Simulation summary

When scheelite-type BaMoO4 (space group I4_1/a) (-0.75% (001) biaxial strain) is calculated with vdW-DF3-opt1, the theoretical band-gap energy is 4.04 eV. In experiments on unstrained BaMoO4 (scheelite, I41/a), the optical gap is 4.47 eV (powder, ball-milled 30 min at 850 rpm, crystallite size 27 nm, UV-Vis absorption).

When intermetallic Pt3Zn (space group Fmmm) is calculated with SCAN+rVV10, the theoretical band-gap energy is 0.00 eV.

When baddeleyite-type HfO2 (under an applied pressure of 4 GPa) is calculated with WC, the theoretical band-gap energy is 4.06 eV. When HfO2 (monoclinic, P21/c) at ambient pressure is measured, the band gap is 5.7 eV.

When Cu2SiS3 (space group Cmc2_1) ((010) biaxial strain, ε∥ = +2.25%, ε⊥ = 0) is calculated with HISS, the theoretical band-gap energy is 2.80 eV. Measurements on unstrained Cu2SiS3 (Cc) find a band gap of 2.56 eV (powder).

We ran HSE06 hybrid DFT on SbAlPAs (space group Cc) (same cell size and shape as TlAlPAs) and found that its theoretical band-gap energy is 0.00 eV.

When the calcium magnesium cadmium oxide CaMg2CdO4 (space group Cmmm) ((001) biaxial strain, ε∥ = +3%, ε⊥ = 0) is calculated with DD-RSH-CAM, the theoretical band-gap energy is 4.85 eV.

We ran MGGAC on ordered Mg0.2Hg0.8S0.2Te0.8 (space group I-4m2) and found that its theoretical band-gap energy is 0.88 eV.

We ran r2SCAN meta-GGA on ZrMgSi (space group P-6m2) and found that its theoretical band-gap energy is 0.00 eV.

We ran HSE06 hybrid DFT on the iridium boride IrB (space group Cmcm) (same cell size and shape as NiB) and found that its theoretical band-gap energy is 0.00 eV.

We ran DFT-LDA on Ca6Se3TeS2 (space group C2/m) and found that its theoretical band-gap energy is 1.85 eV.

When Li3PSe4 (space group I-42m) is calculated with HSE06 hybrid DFT, the theoretical band-gap energy is 2.98 eV.

We ran PBEsol0 on K6O2S (space group P-31m) (under an applied pressure of 6 GPa) and found that its theoretical band-gap energy is 3.64 eV.

When Hf3Ge (space group Pm-3m) is calculated with HSE06 hybrid DFT, the theoretical band-gap energy is 0.00 eV. As measured, Hf3Ge (P42/n) has a band gap of 0 eV (metallic, no gap).

When Ba3V2O8 (space group R-3m) (-1.5% biaxial strain in the (0001) plane, other dimensions held) is calculated with BLYP, the theoretical band-gap energy is 3.59 eV. Measurements on unstrained Ba3V2O8 (R-3m) find a band gap of 3.8 eV (powder, diffuse reflectance).

When the magnesium zinc telluride Mg5ZnTe6 (space group P-31m) (uniaxial strain ∥ [0001]: +1%) is calculated with HSE06 hybrid DFT, the theoretical band-gap energy is 0.58 eV.

We ran DFT-LDA on ordered AgGa0.5Al0.5O2 (space group P-3m1) and found that its theoretical band-gap energy is 1.07 eV.

When Ga7AlN5As3 (space group P3m1) (-1.5% (0001) biaxial strain) is calculated with HSEsol, the theoretical band-gap energy is 0.00 eV.

When Au3Ga3S3Te2Se (space group P31m) is calculated with HSEsol+SOC, the theoretical band-gap energy is 0.00 eV.

When the lead tin telluride PbSn4Te5 (space group R-3m) is calculated with HISS, the theoretical band-gap energy is 0.46 eV.

When ordered Cd0.2Zn0.8S0.8Te0.2 (space group R3m) (same cell size and shape as MgZn4S4Te) is calculated with HSE06 hybrid DFT, the theoretical band-gap energy is 1.08 eV.

When MgScNO (space group Pmma) is calculated with HSE06 hybrid DFT, the theoretical band-gap energy is 3.31 eV.

When PtSe2Cl6 (space group P-1) is calculated with r2SCANh, the theoretical band-gap energy is 2.49 eV.

When ordered Sn0.25Ge0.5Si0.25O2 (space group P-4) is calculated with PBE0, the theoretical band-gap energy is 5.97 eV.

We ran r2SCAN meta-GGA on CsCl-type MnPd (+1.8% [110]/[001] shear strain) (remark: not the ground state) and found that its theoretical band-gap energy is 0.00 eV. Measurements on unstrained MnPd (P4/mmm) find a band gap of 0 eV (metallic, no gap).

We ran HSE06 hybrid DFT on intermetallic MgLaNi2Bi2 (space group P-3m1) and found that its theoretical band-gap energy is 0.00 eV.

When Bi2Te2O7 (space group C2/m) (uniaxial strain ∥ [100]: -2%) is calculated with HSE06 hybrid DFT, the theoretical band-gap energy is 3.52 eV.

When HgTe (space group F-43m) (at 1 GPa) is calculated with WC, the theoretical band-gap energy is 0.00 eV. As measured, HgTe (F-43m) at ambient pressure has a band gap of 0.0 eV (300 K).

We ran TASK on ordered GaSe0.75S0.25 (space group P6_3mc) (+1.2% (0001) biaxial strain) and found that its theoretical band-gap energy is 2.05 eV.

When Pb3SiGe4 (space group Amm2) (same cell size and shape as Sn3SiGe4) is calculated with HSE06 hybrid DFT, the theoretical band-gap energy is 0.00 eV.

When the potassium lithium cadmium oxide KLiCdO2 (space group P3m1) is calculated with HSE06 hybrid DFT, the theoretical band-gap energy is 2.72 eV.

When Ti3GaN2 (space group P63/mmc) is calculated with DFT (PBEsol), the theoretical band-gap energy is 0.00 eV.

We ran optB86b-vdW on the potassium barium molybdenum oxide K2BaMo2O8 (space group R-3m) and found that its theoretical band-gap energy is 4.64 eV.